{"formula": "UAuCu4", "sg": "F-43m", "case": "+2.4% uniaxial strain along [001], other dimensions held", "xc": "HSE06", "remark": "not the ground state", "total magnetic moment per atom [μB/atom]": 0.35}
{"formula": "URhAl", "sg": "P-62m", "case": "uniaxial [0001] strain of +0.75%", "lab value": "unstrained URhAl (P-62m): saturation moment per atom = 0.35 μB (single crystal, 2 K, SQUID magnetometry)", "xc": "PBEsol", "total magnetic moment per atom [μB/atom]": 0.60}
{"formula": "Ti3VS3Se5", "sg": "P3m1", "xc": "BEEF-vdW", "total magnetic moment per atom [μB/atom]": 0.08}
{"formula": "AgNi2VS4", "sg": "P-42m", "xc": "N12", "total magnetic moment per atom [μB/atom]": 0.20}
{"formula": "TiFe3Al2", "sg": "P4/mmm", "case": "(001) biaxial strain, ε∥ = -3.6%, ε⊥ = 0", "xc": "MN15-L", "total magnetic moment per atom [μB/atom]": 0.34}
{"formula": "BaMnO2", "sg": "P3_121", "xc": "HSE06", "total magnetic moment per atom [μB/atom]": 1.25}
{"formula": "Au2Mn", "sg": "I4/mmm", "lab value": "saturation moment per atom = 1.16 μB (in a saturating field, field-induced ferromagnetic state, above 20 kOe)", "xc": "LDA (VWN)", "total magnetic moment per atom [μB/atom]": 1.33}
{"formula": "Cs2MoF6", "sg": "P-3m1", "xc": "WC+SOC", "total magnetic moment per atom [μB/atom]": 0.22}